Computed values

1. Ba₄Fe [Pm3̄m]: HISS (remark: without LO-TO splitting) highest zone-center phonon frequency 120 cm⁻¹
2. CoNiAl₂ [Pmma]: PET-OMat-S (machine-learned potential) (remark: without LO-TO splitting) highest zone-center phonon frequency 364 cm⁻¹
3. Sc₄AuAg₂Al [R3̄m]: PET-OMAD-S (machine-learned potential) (remark: without LO-TO splitting) highest zone-center phonon frequency 277 cm⁻¹
4. Pt₂Rh₃Al₅ [P4/mmm]: MACE-MPA-0 (machine-learned potential) (remark: without LO-TO splitting) highest zone-center phonon frequency 335 cm⁻¹
5. Y₂Ge₃Si₂ [C2/m]: PET-OMat-S (machine-learned potential) (remark: without LO-TO splitting) highest zone-center phonon frequency 384 cm⁻¹
6. Y₂ScGaN₄ [Cmmm]: r²SCAN (remark: without LO-TO splitting) highest zone-center phonon frequency 654 cm⁻¹
7. CClN [P4/nmm]: rVV10 (remark: without LO-TO splitting) highest zone-center phonon frequency 2182 cm⁻¹ [measured: CClN (Pmmn): highest zone-centre phonon = 2210 cm⁻¹ (polycrystal, 78 K, Raman)]
8. WZnAl₂ [I4̄m2]: PET-OMAD-S (machine-learned potential) (remark: without LO-TO splitting) highest zone-center phonon frequency 352 cm⁻¹